[r2SCAN meta-GGA] BaBiCuS3 (P21/m), +1.5% uniaxial strain along [010] (remark: doubtful): hole mass (harmonic mean over directions) = 1.723 m_e
[HSE06 hybrid DFT] LuO6TaTi (P-31c), on the lattice of LaTiTaO6: calculated smallest direct gap = 4.885 eV
[SevenNet-l3i5 (machine-learned potential)] Co3Ti2Zn (R-3m): shear modulus (Hill average) = 62.11 GPa, Young's modulus (Hill average) = 168.1 GPa, elastic constant C11 = 297.7 GPa, elastic constant C12 = 138.6 GPa, elastic constant C13 = 140.9 GPa, elastic constant C33 = 283.1 GPa
[DFT (PBEsol)] CoO6Pb2Sb (Fm-3m): density of states within about 0.2 eV of the Fermi level = 0.634 states/eV per atom, spin polarisation near the Fermi level = -66.72 %, largest spin moment on one atom = 2.565 μB
[HSE06 hybrid DFT] Ga2In2SbTe3 (Imm2), on the lattice of Al2In2SbTe3: calculated band gap = 0.00 eV
[r2SCAN meta-GGA] Sr2Ni3Sb4 (P-4m2): density of states within about 0.2 eV of the Fermi level = 0.472 states/eV per atom
[rVV10] C6H5ClN2 (P-1), at 6 GPa: volume = 8.9 Å³/atom; vs measured: C6H5ClN2 (P-1) at ambient pressure: volume = 12.61 Å³/atom (123 K, diffraction)
[SOGGA] Co4PSi3Y2 (P4mm), spins alternating (101) planes: density of states within about 0.2 eV of the Fermi level = 0.656 states/eV per atom, largest spin moment on one atom = 0.000 μB, energy relative to the ferromagnetic start = 1.25 meV per Co atom
[HSE06+D3(BJ)] C2N2O (Pbca): calculated smallest direct gap = 6.770 eV, hole mass (harmonic mean over directions) = 2.289 m_e
[DFT (PBEsol)] SrPdPO6 (P312): elastic constant C44 = 44.90 GPa, Poisson's ratio (Hill average) = 0.303, longitudinal speed of sound in a polycrystal = 6.324 km/s, transverse speed of sound in a polycrystal = 3.362 km/s, elastic Debye temperature = 484.2 K
[SCAN+rVV10] AuCaLaZn (F-43m): volume = 24.5 Å³/atom
[r2SCAN+rVV10] CoCuSe2 (P-4m2) (remark: not the ground state; doubtful): volume = 19.5 Å³/atom
[rev-vdW-DF2] Bi6SeSn3Te11 (Cm): hole mass (harmonic mean over directions) = 0.097 m_e
[DFT-LDA] CoHfSi2Ti (I-4m2): calculated band gap = 0.00 eV
[BEEF-vdW] Cu4BeZnGe2Se6Te2 (Pm), -1.6% biaxial strain in the (001) plane: volume = 23.1 Å³/atom
[DFT (PBEsol)] AgZn5 (Cmmm), +2.4% biaxial strain in the (001) plane, other dimensions held: density of states within about 0.2 eV of the Fermi level = 0.295 states/eV per atom, mean in-plane stress, positive in tension = 4.480 GPa
[DFT (PBEsol)] Na9PTe3 (Pm-3m) (remark: doubtful): hole mass (harmonic mean over directions) = 1.052 m_e
[PET-OMat-S+D3(BJ) (machine-learned potential)] trippkeite (As2CuO4), +0.75% biaxial strain in the (110) plane: volume = 15.2 Å³/atom; vs measured: unstrained As2CuO4 (P42/mbc): volume = 14.69 Å³/atom (diffraction)
[r2SCAN+D3(BJ)] As5GaSe6Te3 (P3m1): formation energy = -0.08 eV/atom
[HISS] Rh7Co (Fm-3m) (remark: not the ground state): net magnetic moment = 0.43 μB/atom
[DFT-LDA] CuW8 (I4/mmm): density of states within about 0.2 eV of the Fermi level = 0.763 states/eV per atom
[HSE06 hybrid DFT] Au2F8Mg (I422): density = 6.299 g/cm³, lattice constant a = 5.484 Å, lattice constant c = 9.999 Å
[r2SCAN meta-GGA] As3B6InN4 (Imm2), -0.8% biaxial strain in the (010) plane: density of states within about 0.4 eV of the Fermi level = 0.056 states/eV per atom, energy relative to the unstrained cell = 2.121 meV/atom, mean in-plane stress, positive in tension = -3.877 GPa
[r2SCAN+rVV10] C2F6Zn (P21/c), at 2 GPa (remark: doubtful): hole mass (harmonic mean over directions) = 3.321 m_e
[DFT-LDA] C2GaPbSc4 (P-6m2): calculated band gap = 0.00 eV
[rVV10] ordered GaP0.5As0.5 (P4/mmm), on the lattice of In2PAs: mean Fermi velocity = 6.517 10⁵ m/s
[DFT-LDA] ordered Ba0.5Sr0.5MgSi (P4mm), -1.2% uniaxial strain along [100]: density of states within about 0.2 eV of the Fermi level = 0.104 states/eV per atom, energy relative to the unstrained cell = 0.955 meV/atom, uniaxial stress, positive in tension = -0.996 GPa
[MACE-MPA-0 (machine-learned potential)] ordered PbSn3Se3.5S0.5 (Cm): formation energy = -0.46 eV/atom
[HSE06 hybrid DFT] FePt3 (P4/mmm): calculated band gap = 0.00 eV
[SG4] CaKO4P (P21/c) (remark: doubtful): hole mass (harmonic mean over directions) = 7.714 m_e
[r2SCAN meta-GGA] Au3MgMn (P21/m): formation energy = -0.42 eV/atom
[GW (G₀W₀@r2SCAN)] Cs2AgBiCl6 double perovskite (Fm-3m), -2.25% biaxial strain in the (001) plane: calculated band gap = 3.30 eV; vs measured: unstrained Cs2AgBiCl6 (elpasolite (double perovskite), Fm-3m): band gap = 2.77 eV (powder, indirect)